DFT results

| crystal | symmetry | case | experiment | functional | remark | index of refraction (n) | n_max − n_min |
|---|---|---|---|---|---|---|---|
| Na2MoO4 | Fd-3m | - | refractive index 1.714 (powder, at 589 nm, grain immersion) | r²SCAN0 | of the electrons alone, at long wavelengths | 1.64 | 0.000 |
| BaFeF4 | Cmc21, #36 | - | - | BLYP | of the electrons alone, at long wavelengths | 1.64 | 0.0838 |
| LiI | Fm-3m | - | refractive index 1.96 (298 K, Eu-activated) | PBE+D3 | of the electrons alone, at long wavelengths | 2.09 | 0.000 |
| rock-salt BaO | Fm-3m | on the r2SCAN+D4 structure | refractive index 1.98 (at 589.3 nm, 293 K) | DFT-r2SCAN | of the electrons alone, at long wavelengths | 1.97 | 0.000 |